[HSE06@PBE] HfO6SnZn2 (space group R3), shear strain of +4.5% between the [0001] and [11-20] directions (remark: doubtful: the step to a band edge, which was taken from another method's bands, may not hold here): calculated energy band gap = 4.2 eV
[GW (G₀W₀@PBE)] GeHfO6Zr (space group P3m1): calculated energy band gap = 3.1 eV
[GW (G₀W₀@PBE)] cubic barium fluoride: calculated energy band gap = 9.6 eV; vs lab value: band gap 10.6 eV
[mBJ] HfO8Sn3 (space group C222), fixed HfTi3O8 cell: calculated energy band gap = 5.8 eV
[MS2] K4ZnAsP (space group R3m), +3% uniaxial strain along [11-20]: calculated energy band gap = 1.1 eV
[DFT-HSE06] YNbO4 (space group P21): calculated energy band gap = 4.0 eV; vs lab value: YNbO4 (monoclinic fergusonite, C2/c): band gap 4.55 eV (powder, UV-vis diffuse reflectance)
[PBE+D3(BJ)] MoReS8Sn2 (space group P3m1): calculated energy band gap = 0.0 eV
[DFT-PBEsol] Ba2YTaO6 (space group Fm-3m): calculated energy band gap = 3.4 eV; vs lab value: band gap 4.6 eV (powder, diffuse reflectance)